DFT results

Formula	Space group	Case	Theory	Remark	Result	lab value
trigonal ordered Si$_{0.5}$Sn$_{0.5}$	P3m1	ε$_{biax}$ = +1% in the (11$\bar{2}$0) plane	LAK	-	density of states within about 0.2 eV of the Fermi energy 0.129 states/eV per atom	-
trigonal Ge$_7$C	P3m1	-	SevenNet-0 (machine-learned potential)	doubtful: it relaxed to a cell whose proportions differ from the given one's by over 8%	B$_0$ 62 GPa	-
monoclinic TaSnSe$_4$	P2/m	in the unit cell of TaPtSe$_4$	DFT (PBE)	-	density of states within about 0.2 eV of the Fermi energy 0.392 states/eV per atom	-
TaNbO5	P21/m	+1.5% shear strain between [001] and [010]	PET-OMAD-S (machine-learned potential)	-	E$_{strain}$ 0.185 meV per atom; shear stress component 0.269 GPa	-
PbZrO3	I4/m	-	PET-OMat-S (machine-learned potential)	-	V/N 18 Å3/atom	PbZrO3 (Pbam): volume = 14.27 Å³/atom (100 K, diffraction)
monoclinic Rb$_2$PbGeO$_4$	C2	-	DFT-LDA	doubtful	electron effective mass 1.72 mₑ	-
cubic Ca$_2$NiWO$_6$	Fm$\bar{3}$m	in the unit cell of Sr$_2$NiWO$_6$	DFT (PBEsol)	-	max. atomic spin moment m$_s$ 1.579 μ_B	unstrained Ca2NiWO6 (P21/c): ordered moment = 1.94 μB (for Ni, 10 K, neutron powder diffraction)
zinc-blende AlN	-	-	HSE06 hybrid DFT	-	theoretical band gap E$_g$ 4.6 eV	band gap = 5.34 eV (zincblende)
rhombohedral BaTiO$_3$	-	uniaxially strained by -0.5% along [0001]	PBEsol0	-	theoretical band gap E$_g$ 4.7 eV	BaTiO3 (P4mm): band gap = 3.2 eV (undoped)
monoclinic ordered PdGe$_{0.5}$Si$_{0.5}$	P2$_1$	+3% (100) biaxial strain, out-of-plane dimension fixed	PET-OMAD-S (machine-learned potential)	-	E$_{strain}$ 23.54 meV per atom; direction-averaged in-plane stress σ$_{ip}$ (positive for tension) 7.750 GPa	-
trigonal Be$_3$CS	P3m1	-	DFT-LDA	doubtful	electron effective mass 0.37 mₑ	-
rhombohedral Cd$_3$ZnS$_3$Se	R3m	-	DFT (PBEsol)	-	hole effective mass (harmonic mean over directions) 0.274 mₑ; Hill-averaged shear modulus G$_H$ 19.81 GPa; VRH-averaged elastic modulus E 53.77 GPa; elastic stiffness constant C$_{11}$ 94.23 GPa; elastic stiffness constant C$_{12}$ 48.28 GPa	-